Fe2Co2Ni3 in I4mm, #107 by GGA-PBEsol => net magnetic moment μ 1.5 Bohr magnetons per atom
Zr2FeSe2S2 in Cm, #8, (001) in-plane biaxial strain of -1% by GGA-PBE => net magnetic moment μ 0.3 Bohr magnetons per atom
InMn2AlSn2 in P4mm, spins ferromagnetic by GGA-PBE => net magnetic moment μ 0.9 Bohr magnetons per atom
GdTlMo2O8 in P4/nnc, #126 by PBE+U => net magnetic moment μ 0.6 Bohr magnetons per atom
NiFe in Fd-3m by DFT-LDA => net magnetic moment μ 1.4 Bohr magnetons per atom; vs measured: Fe0.5Ni0.5 (alloy, Fm-3m): saturation moment per atom = 1.69 μB (experimental value quoted from Swartzendruber et al.)
RuCo in R-3m, +3.6% shear strain between [11-20] and [1-100] by WC (remark: not the ground state) => net magnetic moment μ 0.4 Bohr magnetons per atom
YMn2Sb2 in P-3m1, #164 by GGA-PBE => net magnetic moment μ 0.0 Bohr magnetons per atom
hexagonal iron monotelluride by GGA-PBE => net magnetic moment μ 0.9 Bohr magnetons per atom
Co3Ag3Sn2 in P4mm, #99, under 10 GPa pressure by GGA-PBEsol => net magnetic moment μ 0.1 Bohr magnetons per atom
NbVSe2Te2 in P-6m2, #187, under 3 GPa pressure by GGA-PBEsol => net magnetic moment μ 0.1 Bohr magnetons per atom
La2Co3 in Cmce, #64, uniaxial [001] strain of +1.6% by GGA-PBEsol => net magnetic moment μ 0.4 Bohr magnetons per atom
CrMnSe2 in P4/mmm, #123 by DFT-LDA => net magnetic moment μ 1.9 Bohr magnetons per atom
manganese monosulfide (MnS) in Fm-3m, #225 by r²SCAN (remark: not the ground state) => net magnetic moment μ 2.3 Bohr magnetons per atom
FeCo3B4 in Pm, #6, uniaxial [001] strain of +1.5% by GGA-PBE => net magnetic moment μ 0.1 Bohr magnetons per atom
ThFe2 in Fd-3m, #227, FM by r²SCAN => net magnetic moment μ 1.2 Bohr magnetons per atom
MoVN2 in P4/mmm by WC (remark: doubtful) => net magnetic moment μ 0.1 Bohr magnetons per atom